Simulation summary

## HfMn<sub>3</sub>Ga<sub>8</sub> (P3m1, no. 156), under 6 GPa pressure
TM results
density of states within about 0.4 eV of the Fermi level: 0.443 states/eV per atom
spin polarisation near the Fermi level: -0.77 %
largest spin moment on one atom: 3.476 μB

## Cs<sub>4</sub>HClBr<sub>2</sub> (P2/m, no. 10)
r2SCAN-L results
remark: doubtful
electron effective mass: 0.70 m_e

## MgTiGe2O7 (#5)
DFT-PBEsol results
formation energy: -2.34 eV/atom

## CoCu<sub>3</sub>Ti<sub>3</sub>Al (C222, no. 21)
DFT-PBEsol results
density: 6.515 g/cm³
mean distance to the nearest neighbour: 2.557 Å
lattice constant a: 5.342 Å
lattice constant b: 7.486 Å
lattice constant c: 5.356 Å
mean distance from the Cu site to its 12 nearest neighbours: 2.663 Å

## Au<sub>2</sub>SnSb<sub>2</sub> (R-3m, no. 166)
r2SCAN+SOC results
density of states within about 0.2 eV of the Fermi level: 0.436 states/eV per atom

## MnFe<sub>7</sub> (Im-3m, no. 229)
DFT-r2SCAN results
calculated band gap: 0.00 eV

## PbAl<sub>2</sub>ZrO<sub>6</sub> (Amm2, no. 38)
DFT-PBEsol results
remark: without LO-TO splitting
highest zone-center phonon: 792 cm-1

## spinel MgTi<sub>2</sub>O<sub>4</sub>, -3.6% equibiaxial strain in (111)
PET-OMat-S (machine-learned potential) results
volume: 10.7 Å³/atom

## Cs<sub>2</sub>CoF<sub>6</sub> (cesium hexafluorocobaltate(IV)) (Fm-3m, no. 225)
DFT-r2SCAN results
lattice constant a: 8.907 Å
density: 4.123 g/cm³
mean distance to the nearest neighbour: 2.147 Å
lab value: a = 8.92 Å

## C<sub>18</sub>H<sub>18</sub>Cl<sub>2</sub>N<sub>2</sub>O<sub>2</sub> (P-1, no. 2), -3% equibiaxial strain in (010)
PET-OMat-S+D3(BJ) (machine-learned potential) results
volume: 9.5 Å³/atom
lab value: unstrained C18H18Cl2N2O2 (P-1): volume = 10.47 Å³/atom (295 K, diffraction)

## IrPt8 (I4/mmm)
DFT-PBEsol results
density: 21.66 g/cm³
mean distance to the nearest neighbour: 2.747 Å
lattice constant a: 8.298 Å
lattice constant c: 3.903 Å
mean distance from the Pt site to its 12 nearest neighbours: 2.766 Å

## Au4Ni (I4/mmm), on the lattice of Pd4Ni
DFT (LDA) results
density of states within about 0.2 eV of the Fermi level: 0.423 states/eV per atom

## Ni2GeS4 (Fd-3m), +3% biaxial strain in the (001) plane, other dimensions held
DFT-r2SCAN results
mean distance to the nearest neighbour: 2.344 Å
shortest distance from S to its first shell of neighbours: 2.336 Å
longest distance from S to its first shell of neighbours: 2.392 Å

## Ge3As2Sb (C2/m), +3% biaxial strain in the (001) plane, other dimensions held
r2SCAN+D3(BJ) results
calculated band gap: 0.17 eV

## HfZrTiNi<sub>4</sub>As<sub>3</sub>P (Pm, no. 6), +2% equibiaxial strain in (001)
DFT-r2SCAN results
lattice constant a: 6.392 Å
lattice constant b: 3.783 Å
lattice constant c: 7.028 Å
density: 7.898 g/cm³
mean distance to the nearest neighbour: 2.421 Å
shortest distance from As to its first shell of neighbours: 2.365 Å

## W<sub>6</sub>IrRh (Pm-3, no. 200)
AM05 results
density of states within about 0.2 eV of the Fermi level: 0.987 states/eV per atom